Simulation summary

1. SrH2GeO2BrCl (Cm, monoclinic): r2SCAN avg. NN distance at the Ge site (3 neighbors) 2.083 Å
2. SrZn2Al2 (I4/mmm): WC min. optical phonon freq. at Γ (imag. as negative) 121.1 cm^-1
3. Sn3Ge8Si (P3m1): LDA ΔHf 0.08 eV atom⁻¹
4. PtRbF6 (R-3, rhombohedral), at the lattice parameters of KPtF6: HSE12 DOS within ~0.2 eV of EF 0.690 states/eV per atom
5. W3VCN3 (P3m1, trigonal): PBEsol electron-phonon resistivity at 300 K 37.8 micro-ohm cm
6. NbHfC (Pmn21, orthorhombic): r2SCAN (remark: doubtful) electron-phonon coupling parameter 0.390, 300 K electron mean free path 5.923 nm
7. Pb2SnSTeSe (Imm2): MACE-MPA-0 (machine-learned potential) volume per atom 30.5 Å^3/atom
8. CaPtN (P42/mmc): PBEsol elastic constant C33 118.3 GPa, elastic constant C44 34.41 GPa, polycrystalline Poisson's ratio ν (Hill average) 0.307, speed of sound (longitudinal, polycrystalline) 4.735 km s⁻¹, shear sound speed (polycrystalline) 2.500 km s⁻¹, Debye temperature from elastic constants 327.4 K
9. Ga4BP5 (I-4m2, tetragonal): PBEsol shear sound speed (polycrystalline) 3.864 km s⁻¹, Debye temperature from elastic constants 484.9 K
10. SnZrS2Te2 (P3m1, trigonal), uniaxial strain ∥ [11-20]: +1.5%: HSE06+D3(BJ) volume per atom 25.4 Å^3/atom
11. PbCo2LaSi (I4mm, tetragonal): r2SCAN min. optical phonon freq. at Γ (imag. as negative) 107.6 cm^-1
12. HgBe3S2Te2 (R3m): r2SCAN density 5.173 g/cm^3, mean nearest-neighbour distance 2.344 Å, lattice parameter along the a axis 3.475 Å, c 50.38 Å, avg. NN distance at the Be site (4 neighbors) 2.212 Å
13. LiCuGa2Se3S (Cm): r2SCAN ΔHf -0.83 eV atom⁻¹
14. Cu2InGaS4 (I-4), -1.5% uniaxial strain along [110]: DD-RSH-CAM calculated smallest direct gap 2.217 eV
15. fcc Al, [001]–[110] shear strain: +1.12%: SCAN DOS within ~0.2 eV of EF 0.371 states/eV per atom, average band velocity magnitude at EF 15.22 10⁵ m/s, polarization-averaged intraband plasma energy 12.47 eV, direction-averaged ρλ 5.171 10⁻¹⁶ Ω m², strain energy per atom 0.184 meV/atom, shear stress 0.280 GPa; vs experiment: unstrained Al (Fm-3m): plasma energy 15.3 eV (Drude fit to optical data), product of resistivity and mean free path 7.6 10⁻¹⁶ Ω m² (single crystal, by Fuchs' model, residual resistivity against thickness)
16. Cd2SnCs2Te4 (C2/m, monoclinic): r2SCAN min. optical phonon freq. at Γ (imag. as negative) 18.31 cm^-1, mean electronic dielectric constant ε∞ 7.043, direction-averaged n(0) 2.654
17. YFeB (P4/nmm): PET-OMat-S (machine-learned potential) volume per atom 16.0 Å^3/atom
18. SnNi2O4 (Fd-3m, cubic): PBEsol (remark: not the ground state) highest spin magnetic moment among all atomic sites 1.541 Bohr magnetons, polycrystalline Poisson's ratio ν (Hill average) 0.382, speed of sound (longitudinal, polycrystalline) 6.183 km s⁻¹, shear sound speed (polycrystalline) 2.705 km s⁻¹, Debye temperature from elastic constants 409.6 K
19. Zr2C (P-31m, trigonal): rVV10 volume per atom 17.3 Å^3/atom
20. W3NbCN3 (P3m1, trigonal): AM05 volume per atom 10.3 Å^3/atom
21. MgAuTa2 (P4/mmm, tetragonal): PBEsol ΔHf 0.18 eV atom⁻¹
22. BeK2O2 (I4/mmm, tetragonal): PBEsol volume per atom 17.9 Å^3/atom
23. ordered Ga0.4Al0.6P0.6Sb0.4 (R3m, rhombohedral): LDA calculated energy band gap 0.00 eV
24. Al4SiGe3P4 (Cm), -1% biaxial strain in the (001) plane: r2SCAN strain energy per atom 2.505 meV/atom, half-trace of the in-plane stress tensor (compression negative) -1.918 GPa